Simulation summary

| Crystal | Symmetry | Case | Theory | Remark | Highest phonon wavenumber at q = 0 (without LO–TO splitting) [cm^-1] | experimental value |
|---|---|---|---|---|---|---|
| trigonal AgC2N3 | P3_121, No. 152 | +2% uniaxial strain along [1-100] | DFT (PBEsol) | without LO-TO splitting | 2375 | - |
| Ba2 O4 Pd1 | Cmmm, No. 65 | - | DFT-LDA | without LO-TO splitting | 503 | - |
| Au4 P2 Sr1 | R-3m, No. 166 | - | HSE06 hybrid DFT | without LO-TO splitting | 240 | - |
| Al2 Au2 Ba1 Mg1 | P-3m1, No. 164 | - | MACE-MPA-0 (machine-learned potential) | without LO-TO splitting | 256 | - |
| Pb1 S2 Te2 Zn3 | R3m, No. 160 | on the lattice of CdZn3S2Te2 | PET-OMat-S (machine-learned potential) | without LO-TO splitting | 317 | - |
| Cd1 S3 Se1 Zn3 | R3m, No. 160 | +4.5% shear strain between [0001] and [11-20] | HSE06 hybrid DFT | without LO-TO splitting | 336 | - |
| MgCa3O4 | P-43m | on the lattice of MgCd3O4 | GAM | without LO-TO splitting | 475 | - |
| Ga2 Se3 | I4_1md, No. 109 | -1.2% biaxial strain in the (001) plane | DFT (PBEsol) | without LO-TO splitting | 305 | - |
| La1 O6 Sc3 | R3, No. 146 | - | SevenNet-0 (machine-learned potential) | without LO-TO splitting | 628 | - |
| zinc-blende MgSe | - | -1.5% biaxial strain in the (110) plane | r2SCAN meta-GGA | without LO-TO splitting | 281 | - |
| C1 Ga1 Nb1 Ti1 | P6_3mc, No. 186 | - | PET-MAD-S 1.6 (machine-learned potential) | without LO-TO splitting | 635 | - |
| Ca1 Li1 Pb1 | I4/mmm, No. 139 | - | DFT (PBEsol) | without LO-TO splitting | 362 | - |
| Fe2 Ga1 V1 | Fm-3m, No. 225 | -1.5% biaxial strain in the (001) plane | r2SCAN meta-GGA | without LO-TO splitting | 332 | - |
| O1 Sr1 | P6_3/mmc, No. 194 | - | DFT (PBEsol) | without LO-TO splitting | 470 | O1 Sr1 (Fm-3m): highest zone-centre phonon = 224 cm⁻¹ |
| Ba2Zn4AlGaPb2 | Amm2 | - | r2SCAN meta-GGA | without LO-TO splitting | 241 | - |
| TaVTi4Ga2 | I4/mmm | +2% biaxial strain in the (001) plane, other dimensions held | DFT (PBEsol) | without LO-TO splitting | 267 | - |